Simulation summary

| Compound | Symmetry | Case | Theory | Result | observed |
|---|---|---|---|---|---|
| ordered Hf0.5Zr0.25Ti0.25O2 | P-42m, no. 111 | - | PBE | a-axis lattice constant 5.079 Å; c-axis length 5.092 Å; calculated density 7.890 g cm⁻³; mean nearest-neighbor separation 2.005 Å; shortest O–neighbor distance in the first coordination shell 1.870 Å; distance from O to its farthest first-shell neighbor 2.119 Å | - |
| NiSbTe4 | P2/m, no. 10 | - | PBE+D3(BJ) | a-axis lattice constant 5.258 Å; lattice constant b 3.994 Å; c-axis length 7.406 Å; calculated density 7.382 g cm⁻³; mean nearest-neighbor separation 2.697 Å; interaxial angle β in the conventional cell 92.51 deg | - |
| CdSn2CuO4 | P4mm, no. 99 | P = 3 GPa | rev-vdW-DF2 | a-axis lattice constant 3.860 Å; c-axis length 8.107 Å; calculated density 6.562 g cm⁻³; mean nearest-neighbor separation 2.124 Å; shortest O–neighbor distance in the first coordination shell 1.950 Å; distance from O to its farthest first-shell neighbor 2.311 Å | - |
| CrTi2TaC4 | Cmmm, no. 65 | - | PBE | a-axis lattice constant 6.080 Å; lattice constant b 8.634 Å; c-axis length 3.073 Å; calculated density 7.756 g cm⁻³; mean nearest-neighbor separation 2.142 Å; shortest Cr–neighbor distance in the first coordination shell 2.124 Å | - |
| ordered Mg0.5Zn0.5O | Pm, no. 6 | ε_biax = +1% in the (010) plane | PBE | a-axis lattice constant 5.750 Å; lattice constant b 3.269 Å; c-axis length 10.56 Å; calculated density 4.071 g cm⁻³; mean nearest-neighbor separation 1.998 Å; shortest Zn–neighbor distance in the first coordination shell 2.006 Å | - |
| ScBP2 | P-3m1, no. 164 | under uniaxial strain of -1.5% in the [0001] direction | PBE+D3(BJ) | a-axis lattice constant 3.228 Å; c-axis length 12.16 Å; calculated density 3.563 g cm⁻³; mean nearest-neighbor separation 2.145 Å; shortest Sc–neighbor distance in the first coordination shell 2.522 Å; distance from Sc to its farthest first-shell neighbor 2.712 Å | - |
| ordered Sn1.5Ge2.5C | Imm2, no. 44 | ε_biax = -3% in the (001) plane | PBE | a-axis lattice constant 3.788 Å; lattice constant b 3.797 Å; c-axis length 29.53 Å; calculated density 5.812 g cm⁻³; mean nearest-neighbor separation 2.321 Å; shortest Ge–neighbor distance in the first coordination shell 2.152 Å | - |
| Cu4O2SeS | P2, no. 3 | ε_biax = -1.5% in the (001) plane | PBEsol | a-axis lattice constant 4.395 Å; lattice constant b 4.383 Å; c-axis length 5.776 Å; calculated density 5.929 g cm⁻³; mean nearest-neighbor separation 2.031 Å; shortest S–neighbor distance in the first coordination shell 2.268 Å | - |
| Ho2MnO4 | Cmce, no. 64 | - | PBE+U | a-axis lattice constant 5.645 Å; lattice constant b 11.91 Å; c-axis length 5.700 Å | - |
| CrPd3Co2O6 | C2/m, no. 12 | ε_biax = +1.5% in the (001) plane | PBEsol | a-axis lattice constant 4.984 Å; lattice constant b 8.634 Å; c-axis length 6.118 Å; calculated density 7.670 g cm⁻³; mean nearest-neighbor separation 1.928 Å; shortest Cr–neighbor distance in the first coordination shell 1.947 Å | - |
| Te2V2O9 | Fdd2, no. 43 | ε_biax = +2% in the (001) plane | PBE | a-axis lattice constant 7.123 Å; lattice constant b 29.63 Å; c-axis length 7.168 Å; calculated density 4.400 g cm⁻³; mean nearest-neighbor separation 1.790 Å; shortest V–neighbor distance in the first coordination shell 1.622 Å | Te2V2O9 (Fdd2): a = 6.794, b = 28.01, c = 7.218 Å (diffraction, on the paper's own axes) |
| InAlO3 | Cm | - | r²SCAN | a-axis lattice constant 12.07 Å; lattice constant b 3.135 Å; c-axis length 5.908 Å; calculated density 5.671 g cm⁻³; mean nearest-neighbor separation 1.892 Å; interaxial angle β in the conventional cell 95.98 deg | - |
| BiSbSeTe2 | - | 2D form | PBE | a-axis lattice constant 4.284 Å; lattice constant b 7.441 Å; mean nearest-neighbor separation 2.994 Å; thickness between the outermost atoms 7.205 Å; shortest Sb–neighbor distance in the first coordination shell 2.943 Å; distance from Sb to its farthest first-shell neighbor 3.155 Å | - |
| L12 Ag3In | - | ε_biax = -0.8% in the (111) plane | PBE | a-axis lattice constant 4.232 Å; calculated density 9.611 g cm⁻³; mean nearest-neighbor separation 2.972 Å; shortest Ag–neighbor distance in the first coordination shell 2.972 Å; distance from Ag to its farthest first-shell neighbor 3.013 Å; (111) out-of-plane strain 1.249 % | unstrained Ag3In (Pm-3m): a = 4.144 Å (diffraction) |
| ordered Cs0.5Rb1.5Se3 | Cm, no. 8 | ε_biax = -1.5% in the (001) plane | PBEsol | a-axis lattice constant 10.86 Å; lattice constant b 7.581 Å; c-axis length 7.914 Å; calculated density 4.398 g cm⁻³; mean nearest-neighbor separation 2.811 Å; shortest Rb–neighbor distance in the first coordination shell 3.357 Å | - |
| type-VIII clathrate Si | - | - | PBE | a-axis lattice constant 10.10 Å; calculated density 2.081 g cm⁻³; mean nearest-neighbor separation 2.357 Å; shortest Si–neighbor distance in the first coordination shell 2.351 Å; distance from Si to its farthest first-shell neighbor 2.415 Å | Si (phase not stated): density = 2.33 g/cm³ (77 K) |